Task: estimate the GGA-PBE result for Sr2HfRuO6 [P4/mmm].
Answer: volume 13 Å³/atom

Task: estimate the PET-OMat-S+D3(BJ) (machine-learned potential) result for Bi2TiWO8 [C2] (+2.4% uniaxial strain along [010], other dimensions held).
Answer: energy relative to the unstrained cell 4.073 meV/atom and uniaxial stress, positive in tension 4.048 GPa

Q: What does r²SCAN give for a sheet of MnMgSSe (remark: not the ground state)?
A: The net moment is 1.2 μB/atom.

Task: estimate the GGA-PBEsol result for GaAl<sub>2</sub>Sb<sub>3</sub> [P3m1].
Answer: bulk modulus 53 GPa

Task: estimate the PET-OMAD-S (machine-learned potential) result for PTaO<sub>4</sub> [Cmmm] (ε_[010] = +1%, uniaxial).
Answer: lowest optical phonon at the zone centre (negative if imaginary) 159.4 cm⁻¹

As measured, Ag (Fm-3m) has a Poisson's ratio of 0.38 (298 K), a longitudinal speed of sound of 3.65 km/s (polycrystal, 295 K) and a transverse speed of sound of 1.61 km/s (isotropic). As measured, Ag (phase not stated) has a Debye temperature of 215 K (35 to 873 K, calorimetric, fit over the temperature range).
Q: What does EAM (force field) give for 4H-metallic silver [P6<sub>3</sub>/mmc]?
A: The elastic constant C44 is 23.44 GPa, the Poisson's ratio (Hill average) is 0.369, the longitudinal speed of sound in a polycrystal is 3.711 km/s, the transverse speed of sound in a polycrystal is 1.689 km/s and the elastic Debye temperature is 219.8 K.

Q: What does PET-OMat-S (machine-learned potential) give for NiCu<sub>2</sub> [Fm-3m]?
A: The lowest optical phonon at the zone centre (negative if imaginary) is 182.3 cm⁻¹.

Task: estimate the WC result for PdNi<sub>5</sub>GeSi<sub>5</sub> [Pmm2].
Answer: density of states within about 0.4 eV of the Fermi level 0.285 states/eV per atom

Q: What does MACE-MPA-0 (machine-learned potential) give for ZnCr<sub>2</sub>O<sub>4</sub> (zinc chromite) [I4<sub>1</sub>/amd] (remark: doubtful)?
A: The shear modulus (Hill average) is 61.86 GPa, the Young's modulus (Hill average) is 164.6 GPa, the Poisson's ratio (Hill average) is 0.330, the longitudinal speed of sound in a polycrystal is 6.912 km/s, the transverse speed of sound in a polycrystal is 3.481 km/s and the elastic Debye temperature is 525.0 K.

Experiment gives Si0.5Ge0.5 (alloy, amorphous) an optical gap of 1.43 eV (film, hydrogenated a-Si,Ge:H, about 50 at.% Ge, magnetron sputtered, Tauc plot).
Q: What does HSE06@PBE give for ordered Si<sub>0.5</sub>Ge<sub>0.5</sub> [Cm]?
A: The theoretical band gap is 1.0 eV.

Q: What does HSE06@PBE give for ordered MgSn<sub>0.5</sub>Si<sub>0.5</sub>N<sub>2</sub> [I-4] (ε_[001] = +0.8%, uniaxial)?
A: The theoretical band gap is 3.2 eV.

When unstrained MnB2 (AlB2 type, P6/mmm) is measured, the saturation moment per atom is 0.0633 μB.
Task: estimate the AM05 result for MnB2 [P6/mmm] (+2.25% biaxial strain in the (0001) plane).
Answer: net moment 0.0 μB/atom

Task: estimate the PET-MAD-S 1.6 (machine-learned potential) result for TiAlN<sub>2</sub> [P-4m2].
Answer: energy of formation -1.5 eV/atom

Task: estimate the GGA-PBE result for WO<sub>3</sub> (tungstia) [P4/nmm] (-1% (001) biaxial strain).
Answer: energy relative to the unstrained cell 3.666 meV/atom and mean in-plane stress, positive in tension -4.237 GPa

Q: What does HSE give for ordered Si<sub>0.5</sub>Ge<sub>0.5</sub>O<sub>2</sub> [P-42<sub>1</sub>m]?
A: The theoretical smallest direct gap is 4.629 eV.

Task: estimate the PET-OMat-S (machine-learned potential) result for Mo6TlS8 [R-3].
Answer: volume 20 Å³/atom